crystal  space group  system  functional  result  experimental value
Cr2Ni6As3  No. 59  -  DFT-PBE  a-axis lattice constant 3.592 Å; cell length b 13.17 Å; unit-cell parameter c 5.867 Å  -
C36 NbCo2  No. 194  pressure: 5 GPa  DFT-r2SCAN  a-axis lattice constant 4.689 Å; unit-cell parameter c 15.30 Å; crystal density 9.611 g/cm3; ⟨dNN⟩ 2.470 Å; shortest center-to-vertex distance in the Co coordination polyhedron 2.324 Å; distance from cobalt to the furthest atom in its first coordination sphere 2.365 Å  NbCo2 (C36, P63/mmc) at ambient pressure: a = 4.74, c = 15.46 Å
ScAlO3  No. 161  pressure: 5 GPa  DFT-PBEsol  a-axis lattice constant 5.043 Å; unit-cell parameter c 13.02 Å; crystal density 4.168 g/cm3; ⟨dNN⟩ 1.902 Å; shortest center-to-vertex distance in the Sc coordination polyhedron 2.041 Å; distance from scandium to the furthest atom in its first coordination sphere 2.185 Å  ScAlO3 (perovskite, Pnma) at ambient pressure: density 4.28 g/cm³
TaPtSe4  P2/m  -  PBE+D3(BJ)  a-axis lattice constant 5.740 Å; cell length b 3.628 Å; unit-cell parameter c 6.253 Å; crystal density 8.824 g/cm3; ⟨dNN⟩ 2.556 Å; conventional unit cell angle β 90.49 degrees  -
tetragonal CsO2  -  pressure: 6 GPa  DFT-r2SCAN  a-axis lattice constant 4.114 Å; unit-cell parameter c 6.913 Å; crystal density 4.679 g/cm3; ⟨dNN⟩ 1.819 Å; (V − V0)/V0 -15.51 %  CsO2 (tetragonal, I4/mmm) at ambient pressure: a = 6.293 Å, density 3.8 g/cm³
Pb3SSeTe  No. 107  -  DFT-PBEsol  a-axis lattice constant 4.367 Å; unit-cell parameter c 18.50 Å; crystal density 8.097 g/cm3; ⟨dNN⟩ 2.952 Å  -
In4Te2SeS  No. 42  -  DFT-PBEsol  a-axis lattice constant 6.881 Å; cell length b 11.38 Å; unit-cell parameter c 11.49 Å; crystal density 6.093 g/cm3; ⟨dNN⟩ 2.822 Å; shortest center-to-vertex distance in the Se coordination polyhedron 2.637 Å  -
Fe2TiO5  Cmcm  -  DFT-PBEsol  a-axis lattice constant 3.713 Å; cell length b 9.867 Å; unit-cell parameter c 9.827 Å; crystal density 4.420 g/cm3; ⟨dNN⟩ 1.911 Å; shortest center-to-vertex distance in the Ti coordination polyhedron 1.874 Å  a = 3.73, b = 9.796, c = 9.98 Å (diffraction, on the paper's own axes), density 4.4 g/cm³ (pseudobrookite)
ZnNSe3  C2/m  at 4.5 GPa  PBE+D3(BJ)  a-axis lattice constant 5.789 Å; cell length b 9.990 Å; unit-cell parameter c 6.494 Å; crystal density 5.910 g/cm3; ⟨dNN⟩ 2.010 Å; shortest center-to-vertex distance in the Zn coordination polyhedron 2.571 Å  -
Pb4SnS5  No. 139  -  DFT-PBE  a-axis lattice constant 4.229 Å; unit-cell parameter c 29.89 Å; crystal density 6.881 g/cm3; ⟨dNN⟩ 2.958 Å; shortest center-to-vertex distance in the Pb coordination polyhedron 2.960 Å; distance from lead to the furthest atom in its first coordination sphere 3.052 Å  -
ZrSiO4  No. 65  pressure: 6 GPa  DFT-r2SCAN  a-axis lattice constant 6.314 Å; cell length b 6.499 Å; unit-cell parameter c 2.948 Å; crystal density 5.033 g/cm3; ⟨dNN⟩ 1.835 Å; average of the 6 shortest interatomic distances from the Zr site 2.062 Å  ZrSiO4 (zircon, I41/amd) at ambient pressure: density 4.6 g/cm³ (298 K)
Ca2Cd6SiGe  No. 99  -  DFT-PBEsol  a-axis lattice constant 6.185 Å; unit-cell parameter c 6.008 Å; crystal density 6.180 g/cm3; ⟨dNN⟩ 2.767 Å; shortest center-to-vertex distance in the Ge coordination polyhedron 2.584 Å; distance from germanium to the furthest atom in its first coordination sphere 2.760 Å  -